Crystal  Space group  Method  Remark  Formation energy [eV per atom]  measured
trigonal HfTi3Se8 (hafnium titanium selenide)  P-3m1, no. 164  optPBE-vdW  -  -1.20  -
monoclinic Zr6ScHfSb4P4  Cm, no. 8  DFT-PBEsol  -  -1.21  -
Zr3Ti2N5  Immm  DFT (LDA)  doubtful: it includes the strain energy of another functional's geometry  -2.19  -
HfTiS4  C2/m  r2SCAN+rVV10  -  -1.72  -
orthorhombic LaCu2SbO2SSe  Imm2, no. 44  DFT (r2SCAN)  -  -1.53  -
SrCaGe  P-62m  PET-MAD-S 1.6 (machine-learned potential)  -  -0.70  -
orthorhombic CrEuO3  -  DFT (r2SCAN)  not the ground state  -2.89  -
IrCo4  I4/m  PET-OMat-S (machine-learned potential)  -  0.04  -
Ti2ZrCoRh2  I4mm  DFT (r2SCAN)  doubtful: it includes the strain energy of another functional's geometry  -0.66  -
hexagonal Zr3RhNi2Ga3 intermetallic  P-62m, no. 189  hybrid DFT (HSE06)  doubtful: it includes the strain energy of another functional's geometry  -0.80  -
tetragonal HgMg4SeTe4  I-4, no. 82  DFT-PBEsol  -  -0.75  -
monoclinic Ga4SeS3  Cm, no. 8  DFT (LDA)  -  -0.72  -
In2S3  I41/amd  r2SCAN+D3(BJ)  -  -0.85  formation enthalpy = -355.8 kJ/mol (298 K)
cubic ScZrNi2 intermetallic  Fm-3m, no. 225  SevenNet-l3i5 (machine-learned potential)  -  -0.45  -
orthorhombic BaO2 (barium oxide)  Cmce, no. 64  DFT-PBEsol  -  -1.93  BaO2 (I4/mmm): formation enthalpy = -634.2 kJ/mol (298 K, Kubaschewski thermochemical tables)
monoclinic TlCl2Br  Cm, no. 8  rVV10  -  -0.80  -
monoclinic Cd3ZnHg2Mg2S8  Pm, no. 6  DFT (r2SCAN)  -  -0.87  -
Y3ScBiTe3  Amm2  DFT (r2SCAN)  -  -1.38  -
monoclinic Ba2CaAg2S4 (barium calcium silver sulfide)  C2/m, no. 12  hybrid DFT (HSE06)  -  -1.57  -
cubic NaCrF6 (sodium chromium fluoride)  Fm-3m, no. 225  DFT (r2SCAN)  -  -2.60  -
orthorhombic Rh3Ni5 intermetallic  Cmmm, no. 65  DFT-PBEsol  -  0.05  -
monoclinic Y2PdGe (yttrium palladium germanide)  P2_1/m, no. 11  BLYP  doubtful: it includes the strain energy of another functional's geometry  -0.93  -
CuGaAl  P4/nmm  hybrid DFT (HSE06)  doubtful: it includes the strain energy of another functional's geometry  -0.13  -
orthorhombic HfZrNi2Au intermetallic  Cmmm, no. 65  DFT (r2SCAN)  -  -0.59  -